Calculated properties

Within HSE, monoclinic ordered Pd4Te0.5Se0.5 (C2, No. 5) is found to have a density of states within about 0.2 eV of the Fermi level of 0.481 states/eV per atom.
Within GGA-PBEsol, tetragonal Ni6SiSb (P4/mmm, No. 123) is found to have an energy of formation of -0.35 eV/atom.
rhombohedral COTe (R3m, No. 160) was studied in HSE06+D3, where its computed smallest direct gap equals 4.149 eV, its shear modulus (Hill average) equals 2.61 GPa, its Young's modulus (Hill average) equals 6.42 GPa, its elastic constant C11 equals 5.88 GPa, its elastic constant C12 equals 1.85 GPa and its elastic constant C13 equals 0.74 GPa.
tetragonal CuAl8 (I4/mmm, No. 139) was studied in BEEF-vdW, where its density of states within about 0.2 eV of the Fermi level equals 0.329 states/eV per atom.
Within r²SCAN, trigonal Co7RhNi2 (P3m1, No. 156) is found to have a density of states within about 0.2 eV of the Fermi level of 0.768 states/eV per atom, a spin polarisation near the Fermi level of -60.74 % and a largest spin moment on one atom of 1.973 μB.
FeB (P-6m2) (-0.75% uniaxial strain along [1-100]) was studied in WC, where its density of states within about 0.2 eV of the Fermi level equals 0.436 states/eV per atom and its mean Fermi velocity equals 3.661 10⁵ m/s.
Within GGA-PBEsol, orthorhombic La2Pd2Ag (Cmmm, No. 65) ((001)-plane biaxial strain: -2%) is found to have a density of states within about 0.2 eV of the Fermi level of 0.688 states/eV per atom, an energy relative to the unstrained cell of 7.397 meV/atom and a mean in-plane stress, positive in tension of -2.511 GPa.
tetragonal Ag2CuAl3 (P4/mmm, No. 123) was studied in vdW-DF3-opt1, where its volume equals 15.3 Å³/atom.
Within HSE, Ir3Pt2Al5 (P4/mmm) (+2% biaxial strain in the (001) plane, other dimensions held) is found to have a density of states within about 0.2 eV of the Fermi level of 0.179 states/eV per atom.
hexagonal Zr2NiAsP (P6_3/mmc, No. 194) was studied in MACE-MPA-0 (machine-learned potential), where its bulk modulus equals 170 GPa.
Within GGA-PBEsol, hexagonal MgWN2 (P6_3/mmc, No. 194) is found to have a hole mass (harmonic mean over directions) of 0.365 m_e, a shear modulus (Hill average) of 207.3 GPa, a Young's modulus (Hill average) of 496.3 GPa, an elastic constant C11 of 608.8 GPa and an elastic constant C12 of 169.4 GPa.
Within HSE, orthorhombic Rb2Cu2STe (Amm2, No. 38) (uniaxially strained by -1.5% along [010]) is found to have a volume of 35.1 Å³/atom.
hexagonal CeAuGe (P6_3mc, No. 186) ((11-20)-plane biaxial strain: -0.8%) was studied in PET-OMat-S (machine-learned potential), where its volume equals 22.7 Å³/atom. As measured, unstrained CeAuGe (P63mc) has a volume of 22.79 Å³/atom (diffraction).
monoclinic Ag7Au (C2/m, No. 12) was studied in HSE, where its density of states within about 0.2 eV of the Fermi level equals 0.208 states/eV per atom.
Within OFR2, trigonal K2AlF6 (P-3m1, No. 164) (under an applied pressure of 20 GPa) is found to have a density of states within about 0.2 eV of the Fermi level of 1.160 states/eV per atom.
Within HSE, Ir3CuN (Pm-3m) is found to have a bulk modulus of 292 GPa.
tetragonal Na2InBO4 (I-4, No. 82) was studied in SevenNet-l3i5 (machine-learned potential), where its bulk modulus equals 82 GPa.
Within HSE06+D3, C6H4BrNO (P21/c) (at 2 GPa) is found to have a volume of 10.8 Å³/atom. Measurements on C6H4BrNO (P21/c) at ambient pressure find a volume of 12.52 Å³/atom (290 K, diffraction).
Within optB88-vdW, C6H8N2 (P21/c) is found to have a computed smallest direct gap of 2.703 eV.
Within GGA-PBEsol, rhombohedral Co2In3MnS8 (R-3m, No. 166) is found to have a volume of 18.9 Å³/atom.
Within r²SCAN, a 2D sheet of bismuth(III) oxybromide (BiOBr) is found to have an energy of formation of -1.31 eV/atom.
monoclinic SbB3P3As (Cm, No. 8) was studied in r²SCAN, where its density equals 3.919 g/cm³, its mean distance to the nearest neighbour equals 2.017 Å, its lattice constant a equals 12.33 Å, its lattice constant b equals 3.198 Å, its lattice constant c equals 6.951 Å and its β of the conventional cell equals 95.17 °.
Within MS1, trigonal SrBi2O6 (P-31m, No. 162) (uniaxially strained by +1% along [11-20]) is found to have a median energy of the optical transitions of 7.071 eV, an energy relative to the unstrained cell of 0.488 meV/atom and a uniaxial stress, positive in tension of 1.101 GPa.
Within GGA-PBEsol, orthorhombic Ta5Al6 (Cmmm, No. 65) is found to have an energy of formation of -0.18 eV/atom.